When the gallium chromium fluoride GaCrF₆ (space group R32) is calculated with hybrid DFT (HSE06) (remark: without scattering by spins), the lattice thermal conductivity along a at 300 K by the Boltzmann equation in HSE06 is 6.92 W/(m K), the lattice thermal conductivity along b at 300 K by the Boltzmann equation in HSE06 is 6.92 W/(m K), the lattice thermal conductivity along c at 300 K by the Boltzmann equation in HSE06 is 9.75 W/(m K), the mean lattice thermal conductivity with one isotope of each element at 300 K by the Boltzmann equation in HSE06 is 7.87 W/(m K) and the lattice thermal conductivity in its best direction at 300 K by the Boltzmann equation in HSE06 is 9.75 W/(m K). When ordered Ga₁.₅Al₁.₅O₄ (space group P-1) is calculated with hybrid DFT (HSE06), the lattice thermal conductivity along a at 300 K by the Boltzmann equation in HSE06 is 14.19 W/(m K), the lattice thermal conductivity along b at 300 K by the Boltzmann equation in HSE06 is 21.64 W/(m K), the lattice thermal conductivity along c at 300 K by the Boltzmann equation in HSE06 is 8.84 W/(m K), the free path beyond which half of the heat is carried at 300 K by the Boltzmann equation in HSE06 is 146.0 nm, the mean lattice thermal conductivity with one isotope of each element at 300 K by the Boltzmann equation in HSE06 is 15.87 W/(m K) and the share of the heat-carrying phonons' scattering that is by four-phonon collisions at 300 K by the Boltzmann equation in HSE06 is 2.9 %. When the sodium gold oxide NaAuO₂ (space group I4₁/amd) is calculated with hybrid DFT (HSE06), the lattice thermal conductivity along a at 300 K by the Boltzmann equation in HSE06 is 3.34 W/(m K), the lattice thermal conductivity along b at 300 K by the Boltzmann equation in HSE06 is 3.34 W/(m K), the lattice thermal conductivity along c at 300 K by the Boltzmann equation in HSE06 is 5.76 W/(m K), the free path beyond which half of the heat is carried at 300 K by the Boltzmann equation in HSE06 is 25.3 nm, the mean lattice thermal conductivity with one isotope of each element at 300 K by the Boltzmann equation in HSE06 is 4.15 W/(m K) and the share of the heat-carrying phonons' scattering that is by four-phonon collisions at 300 K by the Boltzmann equation in HSE06 is 15.1 %. We ran hybrid DFT (HSE06) on Al₄SiO₈ (space group C2/m) and found that its lattice thermal conductivity along a at 300 K by the Boltzmann equation in HSE06 is 17.25 W/(m K), its lattice thermal conductivity along b at 300 K by the Boltzmann equation in HSE06 is 42.67 W/(m K), its lattice thermal conductivity along c at 300 K by the Boltzmann equation in HSE06 is 22.50 W/(m K), its free path beyond which half of the heat is carried at 300 K by the Boltzmann equation in HSE06 is 49.3 nm, its mean lattice thermal conductivity with one isotope of each element at 300 K by the Boltzmann equation in HSE06 is 28.28 W/(m K) and its share of the heat-carrying phonons' scattering that is by four-phonon collisions at 300 K by the Boltzmann equation in HSE06 is 3.4 %. When Pt₂GeP₂S (space group Pca2₁) is calculated with hybrid DFT (HSE06), the lattice thermal conductivity along a at 300 K by the Boltzmann equation in HSE06 is 37.97 W/(m K), the lattice thermal conductivity along b at 300 K by the Boltzmann equation in HSE06 is 32.32 W/(m K), the lattice thermal conductivity along c at 300 K by the Boltzmann equation in HSE06 is 41.15 W/(m K), the free path beyond which half of the heat is carried at 300 K by the Boltzmann equation in HSE06 is 273.3 nm, the mean lattice thermal conductivity with one isotope of each element at 300 K by the Boltzmann equation in HSE06 is 38.53 W/(m K) and the share of the heat-carrying phonons' scattering that is by four-phonon collisions at 300 K by the Boltzmann equation in HSE06 is 2.4 %. When GeSi₂N₄ (space group R-3) is calculated with hybrid DFT (HSE06), the lattice thermal conductivity along a at 300 K by the Boltzmann equation in HSE06 is 58.37 W/(m K), the lattice thermal conductivity along b at 300 K by the Boltzmann equation in HSE06 is 58.37 W/(m K), the lattice thermal conductivity along c at 300 K by the Boltzmann equation in HSE06 is 104.39 W/(m K), the free path beyond which half of the heat is carried at 300 K by the Boltzmann equation in HSE06 is 498.6 nm, the mean lattice thermal conductivity with one isotope of each element at 300 K by the Boltzmann equation in HSE06 is 79.95 W/(m K) and the share of the heat-carrying phonons' scattering that is by four-phonon collisions at 300 K by the Boltzmann equation in HSE06 is 2.0 %. We ran hybrid DFT (HSE06) on FeSn2SbO8 (space group Immm) (remark: without scattering by spins) and found that its lattice thermal conductivity along a at 300 K by the Boltzmann equation in HSE06 is 26.66 W/(m K), its lattice thermal conductivity along b at 300 K by the Boltzmann equation in HSE06 is 25.96 W/(m K), its lattice thermal conductivity along c at 300 K by the Boltzmann equation in HSE06 is 31.79 W/(m K), its mean lattice thermal conductivity with one isotope of each element at 300 K by the Boltzmann equation in HSE06 is 28.84 W/(m K) and its lattice thermal conductivity in its best direction at 300 K by the Boltzmann equation in HSE06 is 31.79 W/(m K). We ran hybrid DFT (HSE06) on ScAlTeO₆ (space group P-31c) and found that its lattice thermal conductivity along a at 300 K by the Boltzmann equation in HSE06 is 14.16 W/(m K), its lattice thermal conductivity along b at 300 K by the Boltzmann equation in HSE06 is 14.16 W/(m K), its lattice thermal conductivity along c at 300 K by the Boltzmann equation in HSE06 is 10.26 W/(m K), its free path beyond which half of the heat is carried at 300 K by the Boltzmann equation in HSE06 is 45.3 nm, its mean lattice thermal conductivity with one isotope of each element at 300 K by the Boltzmann equation in HSE06 is 13.08 W/(m K) and its share of the heat-carrying phonons' scattering that is by four-phonon collisions at 300 K by the Boltzmann equation in HSE06 is 2.3 %. We ran hybrid DFT (HSE06) on stannite Cu2HgGeS4 (space group I-42m) and found that its lattice thermal conductivity along a at 300 K by the Boltzmann equation in HSE06 is 2.37 W/(m K), its lattice thermal conductivity along b at 300 K by the Boltzmann equation in HSE06 is 2.37 W/(m K), its lattice thermal conductivity along c at 300 K by the Boltzmann equation in HSE06 is 1.50 W/(m K), its free path beyond which half of the heat is carried at 300 K by the Boltzmann equation in HSE06 is 84.9 nm, its mean lattice thermal conductivity with one isotope of each element at 300 K by the Boltzmann equation in HSE06 is 2.10 W/(m K) and its share of the heat-carrying phonons' scattering that is by four-phonon collisions at 300 K by the Boltzmann equation in HSE06 is 28.0 %. In the lab, SiO2 (P42/mnm) shows a thermal conductivity of 80 W/(m K) (single crystal, 295 K, time-domain thermoreflectance). We ran hybrid DFT (HSE06) on stishovite (SiO2) (space group P42/mnm) and found that its lattice thermal conductivity along a at 300 K by the Boltzmann equation in HSE06 is 67.80 W/(m K), its lattice thermal conductivity along b at 300 K by the Boltzmann equation in HSE06 is 67.80 W/(m K), its lattice thermal conductivity along c at 300 K by the Boltzmann equation in HSE06 is 125.69 W/(m K), its free path beyond which half of the heat is carried at 300 K by the Boltzmann equation in HSE06 is 50.8 nm, its mean lattice thermal conductivity with one isotope of each element at 300 K by the Boltzmann equation in HSE06 is 89.03 W/(m K) and its share of the heat-carrying phonons' scattering that is by four-phonon collisions at 300 K by the Boltzmann equation in HSE06 is 2.1 %. We ran hybrid DFT (HSE06) on La4LuBiV6O24 (space group F222) and found that its lattice thermal conductivity along a at 300 K by the Boltzmann equation in HSE06 is 1.35 W/(m K), its lattice thermal conductivity along b at 300 K by the Boltzmann equation in HSE06 is 1.34 W/(m K), its lattice thermal conductivity along c at 300 K by the Boltzmann equation in HSE06 is 2.01 W/(m K), its free path beyond which half of the heat is carried at 300 K by the Boltzmann equation in HSE06 is 3.7 nm, its mean lattice thermal conductivity with one isotope of each element at 300 K by the Boltzmann equation in HSE06 is 1.57 W/(m K) and its share of the heat-carrying phonons' scattering that is by four-phonon collisions at 300 K by the Boltzmann equation in HSE06 is 16.0 %. In experiments on MgSnO3 (phase not stated), the thermal conductivity is 0.0761 W/(cm K) (317.3 K, bulk density 5.18 g/cm3, water absorption 0.26%). We ran hybrid DFT (HSE06) on ilmenite-type MgSnO3 (space group R-3) and found that its lattice thermal conductivity along a at 300 K by the Boltzmann equation in HSE06 is 13.26 W/(m K), its lattice thermal conductivity along b at 300 K by the Boltzmann equation in HSE06 is 13.26 W/(m K), its lattice thermal conductivity along c at 300 K by the Boltzmann equation in HSE06 is 12.06 W/(m K), its free path beyond which half of the heat is carried at 300 K by the Boltzmann equation in HSE06 is 85.9 nm, its mean lattice thermal conductivity with one isotope of each element at 300 K by the Boltzmann equation in HSE06 is 13.16 W/(m K) and its share of the heat-carrying phonons' scattering that is by four-phonon collisions at 300 K by the Boltzmann equation in HSE06 is 3.6 %. We ran hybrid DFT (HSE06) on AgGa2Si2AsP4 (space group P21) and found that its lattice thermal conductivity along a at 300 K by the Boltzmann equation in HSE06 is 11.81 W/(m K), its lattice thermal conductivity along b at 300 K by the Boltzmann equation in HSE06 is 13.50 W/(m K), its lattice thermal conductivity along c at 300 K by the Boltzmann equation in HSE06 is 11.58 W/(m K), its free path beyond which half of the heat is carried at 300 K by the Boltzmann equation in HSE06 is 412.9 nm, its mean lattice thermal conductivity with one isotope of each element at 300 K by the Boltzmann equation in HSE06 is 12.36 W/(m K) and its share of the heat-carrying phonons' scattering that is by four-phonon collisions at 300 K by the Boltzmann equation in HSE06 is 6.0 %. We ran hybrid DFT (HSE06) on BaLaY₃Si₃O₁₃ (space group P-3) and found that its lattice thermal conductivity along a at 300 K by the Boltzmann equation in HSE06 is 1.64 W/(m K), its lattice thermal conductivity along b at 300 K by the Boltzmann equation in HSE06 is 1.64 W/(m K), its lattice thermal conductivity along c at 300 K by the Boltzmann equation in HSE06 is 1.58 W/(m K), its free path beyond which half of the heat is carried at 300 K by the Boltzmann equation in HSE06 is 17.6 nm, its mean lattice thermal conductivity with one isotope of each element at 300 K by the Boltzmann equation in HSE06 is 1.63 W/(m K) and its share of the heat-carrying phonons' scattering that is by four-phonon collisions at 300 K by the Boltzmann equation in HSE06 is 10.7 %. We ran hybrid DFT (HSE06) on InGa5N6 (space group R3) and found that its lattice thermal conductivity along a at 300 K by the Boltzmann equation in HSE06 is 89.02 W/(m K), its lattice thermal conductivity along b at 300 K by the Boltzmann equation in HSE06 is 89.02 W/(m K), its lattice thermal conductivity along c at 300 K by the Boltzmann equation in HSE06 is 84.09 W/(m K), its free path beyond which half of the heat is carried at 300 K by the Boltzmann equation in HSE06 is 512.0 nm, its mean lattice thermal conductivity with one isotope of each element at 300 K by the Boltzmann equation in HSE06 is 95.61 W/(m K) and its share of the heat-carrying phonons' scattering that is by four-phonon collisions at 300 K by the Boltzmann equation in HSE06 is 3.6 %. We ran hybrid DFT (HSE06) on the lanthanum copper oxide LaCu₂O₄ (space group C2/c) (remark: without scattering by spins) and found that its lattice thermal conductivity along a at 300 K by the Boltzmann equation in HSE06 is 10.69 W/(m K), its lattice thermal conductivity along b at 300 K by the Boltzmann equation in HSE06 is 13.42 W/(m K), its lattice thermal conductivity along c at 300 K by the Boltzmann equation in HSE06 is 10.63 W/(m K), its mean lattice thermal conductivity with one isotope of each element at 300 K by the Boltzmann equation in HSE06 is 11.46 W/(m K) and its lattice thermal conductivity in its best direction at 300 K by the Boltzmann equation in HSE06 is 13.42 W/(m K). When ordered In₀.₂₅Ga₀.₇₅As (space group Pmn2₁) is calculated with hybrid DFT (HSE06), the lattice thermal conductivity along a at 300 K by the Boltzmann equation in HSE06 is 20.17 W/(m K), the lattice thermal conductivity along b at 300 K by the Boltzmann equation in HSE06 is 19.22 W/(m K), the lattice thermal conductivity along c at 300 K by the Boltzmann equation in HSE06 is 20.08 W/(m K), the free path beyond which half of the heat is carried at 300 K by the Boltzmann equation in HSE06 is 281.2 nm, the mean lattice thermal conductivity with one isotope of each element at 300 K by the Boltzmann equation in HSE06 is 19.99 W/(m K) and the share of the heat-carrying phonons' scattering that is by four-phonon collisions at 300 K by the Boltzmann equation in HSE06 is 8.6 %. When the barium copper oxide Ba₃Cu₂O₅ (space group Immm) is calculated with hybrid DFT (HSE06) (remark: without scattering by spins), the lattice thermal conductivity along a at 300 K by the Boltzmann equation in HSE06 is 4.33 W/(m K), the lattice thermal conductivity along b at 300 K by the Boltzmann equation in HSE06 is 5.32 W/(m K), the lattice thermal conductivity along c at 300 K by the Boltzmann equation in HSE06 is 3.74 W/(m K), the mean lattice thermal conductivity with one isotope of each element at 300 K by the Boltzmann equation in HSE06 is 4.48 W/(m K) and the lattice thermal conductivity in its best direction at 300 K by the Boltzmann equation in HSE06 is 5.32 W/(m K). We ran hybrid DFT (HSE06) on the neodymium lutetium scandium oxide NdLuSc₂O₆ (space group Pmn2₁) and found that its lattice thermal conductivity along a at 300 K by the Boltzmann equation in HSE06 is 3.11 W/(m K), its lattice thermal conductivity along b at 300 K by the Boltzmann equation in HSE06 is 3.46 W/(m K), its lattice thermal conductivity along c at 300 K by the Boltzmann equation in HSE06 is 3.92 W/(m K), its free path beyond which half of the heat is carried at 300 K by the Boltzmann equation in HSE06 is 54.1 nm, its mean lattice thermal conductivity with one isotope of each element at 300 K by the Boltzmann equation in HSE06 is 3.51 W/(m K) and its share of the heat-carrying phonons' scattering that is by four-phonon collisions at 300 K by the Boltzmann equation in HSE06 is 11.0 %. We ran hybrid DFT (HSE06) on TlBaLaSc₂Se₂S₄ (space group Cmmm) and found that its lattice thermal conductivity along a at 300 K by the Boltzmann equation in HSE06 is 0.53 W/(m K), its lattice thermal conductivity along b at 300 K by the Boltzmann equation in HSE06 is 1.31 W/(m K), its lattice thermal conductivity along c at 300 K by the Boltzmann equation in HSE06 is 1.33 W/(m K), its free path beyond which half of the heat is carried at 300 K by the Boltzmann equation in HSE06 is 2.3 nm, its mean lattice thermal conductivity with one isotope of each element at 300 K by the Boltzmann equation in HSE06 is 1.06 W/(m K) and its share of the heat-carrying phonons' scattering that is by four-phonon collisions at 300 K by the Boltzmann equation in HSE06 is 14.4 %. In the lab, LiYF4 (I41/a) shows a thermal conductivity of 5.3 W/(m K) (in the basal plane, 300 K) and a thermal conductivity of 7.2 W/(m K) (along c, 300 K). We ran hybrid DFT (HSE06) on the lithium yttrium fluoride LiYF₄ (space group I4₁/a) and found that its lattice thermal conductivity along a at 300 K by the Boltzmann equation in HSE06 is 4.81 W/(m K), its lattice thermal conductivity along b at 300 K by the Boltzmann equation in HSE06 is 4.81 W/(m K), its lattice thermal conductivity along c at 300 K by the Boltzmann equation in HSE06 is 6.21 W/(m K), its free path beyond which half of the heat is carried at 300 K by the Boltzmann equation in HSE06 is 27.0 nm, its mean lattice thermal conductivity with one isotope of each element at 300 K by the Boltzmann equation in HSE06 is 5.29 W/(m K) and its share of the heat-carrying phonons' scattering that is by four-phonon collisions at 300 K by the Boltzmann equation in HSE06 is 6.8 %. When Bi2Ti4O11 (space group C2/c) is calculated with hybrid DFT (HSE06), the lattice thermal conductivity along a at 300 K by the Boltzmann equation in HSE06 is 2.69 W/(m K), the lattice thermal conductivity along b at 300 K by the Boltzmann equation in HSE06 is 3.24 W/(m K), the lattice thermal conductivity along c at 300 K by the Boltzmann equation in HSE06 is 2.40 W/(m K), the free path beyond which half of the heat is carried at 300 K by the Boltzmann equation in HSE06 is 7.0 nm, the mean lattice thermal conductivity with one isotope of each element at 300 K by the Boltzmann equation in HSE06 is 2.78 W/(m K) and the share of the heat-carrying phonons' scattering that is by four-phonon collisions at 300 K by the Boltzmann equation in HSE06 is 9.0 %. We ran hybrid DFT (HSE06) on the mercury beryllium iodide HgBe₅I₁₂ (space group P1) and found that its lattice thermal conductivity along a at 300 K by the Boltzmann equation in HSE06 is 0.24 W/(m K), its lattice thermal conductivity along b at 300 K by the Boltzmann equation in HSE06 is 0.18 W/(m K), its lattice thermal conductivity along c at 300 K by the Boltzmann equation in HSE06 is 0.29 W/(m K), its free path beyond which half of the heat is carried at 300 K by the Boltzmann equation in HSE06 is 5.0 nm, its mean lattice thermal conductivity with one isotope of each element at 300 K by the Boltzmann equation in HSE06 is 0.22 W/(m K) and its share of the heat-carrying phonons' scattering that is by four-phonon collisions at 300 K by the Boltzmann equation in HSE06 is 36.0 %. When Mg₂OS (space group Pmmn) is calculated with hybrid DFT (HSE06), the lattice thermal conductivity along a at 300 K by the Boltzmann equation in HSE06 is 7.52 W/(m K), the lattice thermal conductivity along b at 300 K by the Boltzmann equation in HSE06 is 11.13 W/(m K), the lattice thermal conductivity along c at 300 K by the Boltzmann equation in HSE06 is 5.87 W/(m K), the free path beyond which half of the heat is carried at 300 K by the Boltzmann equation in HSE06 is 10.1 nm, the mean lattice thermal conductivity with one isotope of each element at 300 K by the Boltzmann equation in HSE06 is 8.39 W/(m K) and the share of the heat-carrying phonons' scattering that is by four-phonon collisions at 300 K by the Boltzmann equation in HSE06 is 13.6 %. Experiment gives CoSbS (Pbca) a thermal conductivity of 7.86 W/(m K) (polycrystal, 98% dense, 300 K, laser flash with DSC heat capacity). When paracostibite (CoSbS) is calculated with hybrid DFT (HSE06), the lattice thermal conductivity along a at 300 K by the Boltzmann equation in HSE06 is 21.72 W/(m K), the lattice thermal conductivity along b at 300 K by the Boltzmann equation in HSE06 is 23.41 W/(m K), the lattice thermal conductivity along c at 300 K by the Boltzmann equation in HSE06 is 17.67 W/(m K), the free path beyond which half of the heat is carried at 300 K by the Boltzmann equation in HSE06 is 161.3 nm, the mean lattice thermal conductivity with one isotope of each element at 300 K by the Boltzmann equation in HSE06 is 21.26 W/(m K) and the share of the heat-carrying phonons' scattering that is by four-phonon collisions at 300 K by the Boltzmann equation in HSE06 is 1.5 %. When La2O2(O2) (space group C2/m) is calculated with hybrid DFT (HSE06), the lattice thermal conductivity along a at 300 K by the Boltzmann equation in HSE06 is 8.74 W/(m K), the lattice thermal conductivity along b at 300 K by the Boltzmann equation in HSE06 is 8.56 W/(m K), the lattice thermal conductivity along c at 300 K by the Boltzmann equation in HSE06 is 6.12 W/(m K), the free path beyond which half of the heat is carried at 300 K by the Boltzmann equation in HSE06 is 28.4 nm, the mean lattice thermal conductivity with one isotope of each element at 300 K by the Boltzmann equation in HSE06 is 7.90 W/(m K) and the share of the heat-carrying phonons' scattering that is by four-phonon collisions at 300 K by the Boltzmann equation in HSE06 is 4.9 %. We ran hybrid DFT (HSE06) on Cu2In2TeS3 (space group C2) and found that its lattice thermal conductivity along a at 300 K by the Boltzmann equation in HSE06 is 6.51 W/(m K), its lattice thermal conductivity along b at 300 K by the Boltzmann equation in HSE06 is 5.68 W/(m K), its lattice thermal conductivity along c at 300 K by the Boltzmann equation in HSE06 is 6.17 W/(m K), its free path beyond which half of the heat is carried at 300 K by the Boltzmann equation in HSE06 is 151.6 nm, its mean lattice thermal conductivity with one isotope of each element at 300 K by the Boltzmann equation in HSE06 is 6.15 W/(m K) and its share of the heat-carrying phonons' scattering that is by four-phonon collisions at 300 K by the Boltzmann equation in HSE06 is 17.0 %. We ran hybrid DFT (HSE06) on ZnAlON (space group Pna2₁) and found that its lattice thermal conductivity along a at 300 K by the Boltzmann equation in HSE06 is 15.03 W/(m K), its lattice thermal conductivity along b at 300 K by the Boltzmann equation in HSE06 is 15.72 W/(m K), its lattice thermal conductivity along c at 300 K by the Boltzmann equation in HSE06 is 19.76 W/(m K), its free path beyond which half of the heat is carried at 300 K by the Boltzmann equation in HSE06 is 206.3 nm, its mean lattice thermal conductivity with one isotope of each element at 300 K by the Boltzmann equation in HSE06 is 17.15 W/(m K) and its share of the heat-carrying phonons' scattering that is by four-phonon collisions at 300 K by the Boltzmann equation in HSE06 is 7.6 %. When the barium magnesium platinum oxide BaMgPt₂O₆ (space group Cmcm) is calculated with hybrid DFT (HSE06), the lattice thermal conductivity along a at 300 K by the Boltzmann equation in HSE06 is 18.48 W/(m K), the lattice thermal conductivity along b at 300 K by the Boltzmann equation in HSE06 is 18.48 W/(m K), the lattice thermal conductivity along c at 300 K by the Boltzmann equation in HSE06 is 4.18 W/(m K), the free path beyond which half of the heat is carried at 300 K by the Boltzmann equation in HSE06 is 49.3 nm, the mean lattice thermal conductivity with one isotope of each element at 300 K by the Boltzmann equation in HSE06 is 13.96 W/(m K) and the share of the heat-carrying phonons' scattering that is by four-phonon collisions at 300 K by the Boltzmann equation in HSE06 is 6.7 %. We ran hybrid DFT (HSE06) on the silver cadmium vanadium oxide AgCdVO₄ (space group Pnma) and found that its lattice thermal conductivity along a at 300 K by the Boltzmann equation in HSE06 is 1.24 W/(m K), its lattice thermal conductivity along b at 300 K by the Boltzmann equation in HSE06 is 1.34 W/(m K), its lattice thermal conductivity along c at 300 K by the Boltzmann equation in HSE06 is 1.01 W/(m K), its free path beyond which half of the heat is carried at 300 K by the Boltzmann equation in HSE06 is 4.2 nm, its mean lattice thermal conductivity with one isotope of each element at 300 K by the Boltzmann equation in HSE06 is 1.20 W/(m K) and its share of the heat-carrying phonons' scattering that is by four-phonon collisions at 300 K by the Boltzmann equation in HSE06 is 17.0 %. We ran hybrid DFT (HSE06) on NiWO4 (space group P2/c) (remark: without scattering by spins) and found that its lattice thermal conductivity along a at 300 K by the Boltzmann equation in HSE06 is 7.14 W/(m K), its lattice thermal conductivity along b at 300 K by the Boltzmann equation in HSE06 is 5.68 W/(m K), its lattice thermal conductivity along c at 300 K by the Boltzmann equation in HSE06 is 10.50 W/(m K), its mean lattice thermal conductivity with one isotope of each element at 300 K by the Boltzmann equation in HSE06 is 7.83 W/(m K) and its lattice thermal conductivity in its best direction at 300 K by the Boltzmann equation in HSE06 is 10.50 W/(m K). When Ca2Sn3O8 (space group C2/m) is calculated with hybrid DFT (HSE06), the lattice thermal conductivity along a at 300 K by the Boltzmann equation in HSE06 is 3.83 W/(m K), the lattice thermal conductivity along b at 300 K by the Boltzmann equation in HSE06 is 16.40 W/(m K), the lattice thermal conductivity along c at 300 K by the Boltzmann equation in HSE06 is 6.09 W/(m K), the free path beyond which half of the heat is carried at 300 K by the Boltzmann equation in HSE06 is 24.2 nm, the mean lattice thermal conductivity with one isotope of each element at 300 K by the Boltzmann equation in HSE06 is 8.73 W/(m K) and the share of the heat-carrying phonons' scattering that is by four-phonon collisions at 300 K by the Boltzmann equation in HSE06 is 8.2 %.